Calculated properties

With DFT (LDA), we obtain for tetragonal AsGaPt₆ [P4/mmm] (remark: doubtful: it includes the strain energy of another functional's geometry) a formation energy per atom of -0.19 eV/atom.

In the lab, PtSi (Pnma) shows a formation enthalpy of -120 kJ/mol (298.15 K). Calculations on PtSi [F-43m] with DFT-PBEsol yield a formation energy per atom of -0.36 eV/atom.

As measured, Rb2SnCl6 (Fm-3m) has a formation enthalpy of -1529 kJ/mol (single crystal, 298 K). With DFT (LDA), we obtain for cubic rubidium hexachlorostannate [Fm3̄m] a formation energy per atom of -1.71 eV/atom.

As measured, TiC (Fm-3m) has a formation enthalpy of -184.5 kJ/mol (298 K). Calculations on TiC [P63/mmc] with revPBE (remark: doubtful: it includes the strain energy of another functional's geometry) yield a formation energy per atom of -0.65 eV/atom.

With DFT-r2SCAN, we obtain for tetragonal FeNO₂Sr [P4/mmm] (remark: doubtful: it includes the strain energy of another functional's geometry) a formation energy per atom of -1.39 eV/atom.

Calculations on tetragonal Ba₂Ca₂HgO₈Pd₃ [P4/mmm] with DFT-PBE (remark: doubtful: it includes the strain energy of another functional's geometry) yield a formation energy per atom of -1.55 eV/atom.

With DFT-PBEsol, we obtain for orthorhombic AlGaMgO₄ [Imma] a formation energy per atom of -2.66 eV/atom.

Experiment gives VN (Fm-3m) a formation enthalpy of -217.1 kJ/mol (combustion calorimetry). Calculations on hexagonal vanadium mononitride [P6₃/mmc] with PBE+rVV10L (remark: doubtful: it includes the strain energy of another functional's geometry) yield a formation energy per atom of -1.18 eV/atom.

Calculations on trigonal ordered AlAs₀.₅Sb₀.₅ [P3m1] with DFT-r2SCAN yield a formation energy per atom of -0.40 eV/atom.

Calculations on tetragonal InLa₄Pb₄Sn [P4/m] with DFT-r2SCAN yield a formation energy per atom of -0.70 eV/atom.

With DFT-PBE, we obtain for CrFeCuIn [P4mm] (remark: not the ground state; doubtful: it includes the strain energy of another functional's geometry) a formation energy per atom of 0.41 eV/atom.

Calculations on a nanosheet of ReSSe with r²SCAN+SOC yield a formation energy per atom of -0.33 eV/atom.